{"compound": "SnAl2PbO6", "space_group": "#146", "method": "PBEsol", "hole effective mass (harmonic mean over directions) [m0]": 1.771}
{"compound": "Ta3Ti2HfN6", "space_group": "#25", "method": "r2SCAN", "atomic volume [Å3/atom]": 10}
{"compound": "Mo6Li2P3Cl3", "space_group": "#6", "system": "ultrathin sheet, layer count 1", "method": "PET-MAD-S 1.6+D3(BJ) (machine-learned potential)", "cleavage energy Ecl [J m-2]": 0.4}
{"compound": "Ca2ZnCoSi4O12", "space_group": "C2", "method": "PBE+U", "magnetic moment per atom [μB per atom]": 0.1}
{"compound": "monoclinic ZrLi2O3(010)", "system": "4.5 Å slab", "experiment": "bulk ZrLi2O3 (C2/c): smallest direct gap = 5.5 eV (powder, UV-vis diffuse reflectance)", "method": "PBE", "calculated energy band gap [eV]": 1.8}
{"compound": "SnGe7", "space_group": "#156", "system": "neutral germanium-site vacancy (site 1 of 7), 32 atoms per supercell", "method": "GFN1-xTB (tight binding)", "calculated HOMO-LUMO gap [eV]": 0.000}
{"compound": "TaNbSi2C4", "space_group": "P3m1", "system": "neutral Ta interstitial, 32-atom cell, from the pure elements", "method": "PBE", "remark": "doubtful: it includes the strain energy of another functional's geometry", "E_form [eV]": 2.2}
{"compound": "MoWS2Te2", "space_group": "#156", "system": "substitutional arsenic on the tellurium site (site 1 of 4), 1/12 substitution", "method": "PBE+D3(BJ)", "a [Å]": 3.304, "c [Å]": 25.61, "doped-site bond distance d_avg, averaged over the 3 nearest neighbours [Å]": 2.569, "change in average atomic volume [%]": -1.373}
{"compound": "ZnSiO3(100)", "space_group": "#12", "system": "5.9 Å slab", "method": "HSE06@PBE", "EA [eV]": 3.7}
{"compound": "α-NaS", "space_group": "P-62m", "system": "(10-10) surface, 4.4 Å film", "method": "PBE", "EA [eV]": 2.4}
{"compound": "VNbO5", "space_group": "#8", "method": "r2SCAN", "atomic volume [Å3/atom]": 13}
{"compound": "MoTiN", "space_group": "#156", "method": "PET-OMat-S (machine-learned potential)", "Voigt–Reuss–Hill shear modulus [GPa]": 103.0, "Young's modulus (Voigt–Reuss–Hill average) [GPa]": 267.9, "elastic constant C11 [GPa]": 412.1, "elastic constant C12 [GPa]": 106.8, "elastic constant C13 [GPa]": 147.8, "elastic constant C33 [GPa]": 384.5}
{"compound": "RbYS2", "space_group": "R-3m", "system": "(11-20) surface, 4.1 Å film", "method": "LAK", "remark": "doubtful: it includes the strain energy of another functional's geometry", "surface formation energy [J m-2]": 0.5}
{"compound": "NbNO(100)", "space_group": "#109", "system": "3.9 Å slab", "method": "HSE06@PBE", "EA [eV]": 4.2}
{"compound": "wurtzite CdTe", "space_group": "#186", "system": "neutral tellurium-site vacancy, 36 atoms per supercell", "method": "PBE", "mean radial displacement of the defect's first coordination shell (positive outward) [Å]": -0.302, "maximum displacement of a host atom from its unrelaxed position [Å]": 0.768}
{"compound": "VSi2", "space_group": "#151", "system": "substitutional zinc on the silicon site, 1/18 substitution", "method": "MACE-MPA-0 (machine-learned potential)", "substitution energy [eV]": 1.2}